Computed values

According to PBE, TaNbC (P3m1, No. 156) has a density of states within about 0.2 eV of the Fermi level of 0.296 states/eV per atom.
At the PBEsol level, the (100) surface of PtNiAl2 (P21) (9.5 Å film) shows a work function of 4.61 eV.
At the PBEsol level, ZnCd3Se4O12 (P-1, No. 2) (remark: doubtful) shows a hole mass (harmonic mean over directions) of 3.023 m_e.
When Na4SiO4 (P-1) is measured, a = 5.576 Å (on the paper's own axes) and the density is 2.5 g/cm³. According to PBEsol, Na4SiO4 (P-1) has a lattice constant a of 5.587 Å, a lattice constant b of 5.589 Å, a lattice constant c of 8.454 Å, a density of 2.639 g/cm³, a mean distance to the nearest neighbour of 1.953 Å and a mean distance from Si to its 4 nearest neighbours of 1.667 Å.